{"formula": "monoclinic Ge3SnTe4", "sg": "Cm", "case": "(001)-plane biaxial strain: -1.2%", "xc": "PBEsol", "unit cell dimension a [Å]": 7.353, "length of lattice vector b [Å]": 4.169, "lattice parameter c [Å]": 14.40, "D_calc [g/cm3]": 6.478, "mean nearest-neighbour (NN) spacing [Å]": 2.871, "minimum first-shell coordination distance d_min of Ge [Å]": 2.833}
{"formula": "wurtzite aluminum nitride", "case": "(0001)-plane biaxial strain: -1.6%", "xc": "LDA", "(0001) out-of-plane strain [%]": 0.959}
{"formula": "VSe2 (vanadium diselenide)", "case": "nanosheet", "xc": "r2SCAN+rVV10", "near-Fermi-level density of states (DOS, window half-width ≈ 0.2 eV) [states/eV per atom]": 0.475, "degree of spin polarisation around EF [%]": 84.02, "largest local spin magnetic moment μ_spin [Bohr magnetons]": 1.338}
{"formula": "HfZr3V2N6", "sg": "P-3m1", "xc": "MACE-MPA-0 (machine-learned potential)", "bulk modulus B0 [GPa]": 226}
{"formula": "Ru2Rh", "sg": "Cmcm", "case": "-1% biaxial strain in the (100) plane", "xc": "r²SCAN", "unit cell dimension a [Å]": 8.176, "length of lattice vector b [Å]": 4.641, "lattice parameter c [Å]": 4.244, "D_calc [g/cm3]": 12.58, "mean nearest-neighbour (NN) spacing [Å]": 2.629, "minimum first-shell coordination distance d_min of Rh [Å]": 2.637}
{"formula": "wurtzite indium nitride", "case": "(0001)-plane biaxial strain: +1.5%", "xc": "PBEsol", "(0001) out-of-plane strain [%]": -1.225}
{"formula": "orthorhombic F2H2SrZn", "sg": "Cmmm", "xc": "PET-MAD-S 1.6+D3(BJ) (machine-learned potential)", "remark": "without LO-TO splitting", "highest Γ-point phonon frequency [1/cm]": 1336}
{"formula": "trigonal Al2BP4Sc", "sg": "P3m1", "xc": "PBEsol", "hole eff. mass (directional harmonic avg.) [m_e]": 0.495}
{"formula": "rhombohedral BiFe2LaO6", "sg": "R32", "xc": "r²SCAN", "total magnetic moment per atom [μ_B/atom]": 0.86}
{"formula": "rhombohedral C7Nb3Ta2V2", "sg": "R3m", "case": "under uniaxial strain of -2% in the [0001] direction", "xc": "PET-OMat-S (machine-learned potential)", "V/N [Å³ per atom]": 10.6}
{"formula": "trigonal Cd2MgSe3", "sg": "P3m1", "xc": "r²SCAN", "me* [m_e]": 0.14}
{"formula": "rhombohedral GeRu4Si3", "sg": "R3", "case": "(0001)-plane biaxial strain: -1%", "xc": "PET-OMAD-S (machine-learned potential)", "minimum optical phonon frequency ω_min at the Γ point (imaginary modes negative) [1/cm]": 131.8}
{"formula": "hexagonal Gd2O3", "sg": "P-3m1", "case": "-4.5% uniaxial strain along [1-100], other dimensions held", "xc": "optB86b-vdW+U", "largest local spin magnetic moment μ_spin [Bohr magnetons]": 6.839}
{"formula": "tetragonal Al2AsSb", "sg": "P-4m2", "xc": "PBEsol", "me* [m_e]": 0.10}
{"formula": "pyrochlore bismuth stannate", "sg": "Fd-3m", "case": "4.5 GPa", "xc": "SevenNet-0 (machine-learned potential)", "V/N [Å³ per atom]": 13.7}
{"formula": "trigonal PdTe2 (palladium ditelluride)", "sg": "P-3m1", "case": "under uniaxial strain of +1% in the [1-100] direction", "xc": "PBEsol", "minimum optical phonon frequency ω_min at the Γ point (imaginary modes negative) [1/cm]": 75.90}
{"formula": "Ag", "sg": "Fm-3m", "xc": "EAM (force field)", "GH [GPa]": 29.82, "VRH Young's modulus [GPa]": 81.67, "C11 [GPa]": 124.7, "C12 [GPa]": 93.77, "C44 [GPa]": 46.22, "Poisson's ratio (Hill)": 0.369, "expt.": "shear modulus = 30.3 GPa (fcc), Young's modulus = 82.7 GPa (fcc), C11 = 124 GPa (single crystal, 300 K), C12 = 89.7 GPa (single crystal, 293 K, isothermal), C44 = 45.5 GPa (fcc, single crystal), Poisson's ratio = 0.37 (polycrystal, 295 K)"}
{"formula": "orthorhombic BiNbO6Sn2", "sg": "Pmm2", "xc": "PBE", "me* [m_e]": 0.97}
{"formula": "body-centered cubic titanium", "xc": "CHGNet 0.3.0 (machine-learned potential)", "remark": "doubtful: the cell is unstable against strain in DFT", "C11 [GPa]": 65.72, "C12 [GPa]": 73.64, "C44 [GPa]": 16.13}
{"formula": "monoclinic Fe3NRu", "sg": "C2", "xc": "HSE06", "calculated energy band gap [eV]": 0.00}
{"formula": "monoclinic Co2NiPtSi4", "sg": "Pm", "case": "under uniaxial strain of +2.4% in the [010] direction", "xc": "r²SCAN", "near-Fermi-level density of states (DOS, window half-width ≈ 0.2 eV) [states/eV per atom]": 0.167, "strain energy Es [meV atom⁻¹]": 3.800, "stress along the uniaxial loading direction (positive for tension) [GPa]": 4.444}
{"formula": "CrI3 (chromium triiodide)", "case": "nanosheet, both in-plane lattice constants changed by +3%", "xc": "PBEsol", "total magnetic moment per atom [μ_B/atom]": 0.75}
{"formula": "defect chalcopyrite cadmium gallium selenide", "case": "(001)-plane biaxial strain: +1.5%", "xc": "PBEsol", "me* [m_e]": 0.13, "expt.": "unstrained CdGa2Se4 (I-4): electron mass = 0.14 m_e (single crystal, 13 K, analysis of measured exciton spectra)"}
{"formula": "tetragonal Eu2Ir3Zn10", "sg": "P4/mbm", "xc": "PBE+U", "largest local spin magnetic moment μ_spin [Bohr magnetons]": 6.710}
{"formula": "tetragonal Mg2MnO4Zn", "sg": "P4mm", "xc": "PBEsol", "remark": "not the ground state", "D_calc [g/cm3]": 4.948, "mean nearest-neighbour (NN) spacing [Å]": 2.114, "unit cell dimension a [Å]": 3.005, "lattice parameter c [Å]": 8.658, "mean Mn-site bond distance (CN = 6) [Å]": 2.159}
{"formula": "orthorhombic Ge3SiTi2", "sg": "C222", "case": "(001)-plane biaxial strain: +2%", "xc": "MACE-MPA-0 (machine-learned potential)", "strain energy Es [meV atom⁻¹]": 9.709, "mean in-plane normal stress in the tension-positive convention [GPa]": 4.761}
{"formula": "orthorhombic HfZrO4 (HZO)", "sg": "Cmmm", "xc": "PBEsol", "remark": "doubtful: it includes the strain energy of another functional's geometry", "enthalpy of formation [eV/atom]": -3.51}
{"formula": "In3P2As", "sg": "P3m1", "case": "-1.5% biaxial strain in the (0001) plane", "xc": "PBEsol", "strain energy Es [meV atom⁻¹]": 5.028, "mean in-plane normal stress in the tension-positive convention [GPa]": -2.061}
{"formula": "Pb2MgSSe2", "sg": "Immm", "case": "+3% biaxial strain in the (010) plane", "xc": "PBEsol", "strain energy Es [meV atom⁻¹]": 19.46, "mean in-plane normal stress in the tension-positive convention [GPa]": 3.853}
{"formula": "tetragonal Co3Ni3Pt2", "sg": "P4mm", "xc": "rSCAN", "near-Fermi-level density of states (DOS, window half-width ≈ 0.2 eV) [states/eV per atom]": 0.925, "degree of spin polarisation around EF [%]": -69.03, "largest local spin magnetic moment μ_spin [Bohr magnetons]": 2.022}
{"formula": "monoclinic Ag2Cu3NiSn2", "sg": "Pm", "case": "under uniaxial strain of -4.5% in the [010] direction", "xc": "PBE", "near-Fermi-level density of states (DOS, window half-width ≈ 0.2 eV) [states/eV per atom]": 0.391, "strain energy Es [meV atom⁻¹]": 7.574, "stress along the uniaxial loading direction (positive for tension) [GPa]": -3.444}
{"formula": "orthorhombic CNbOW", "sg": "Pmma", "xc": "PBEsol", "near-Fermi-level density of states (DOS, window half-width ≈ 0.2 eV) [states/eV per atom]": 0.507}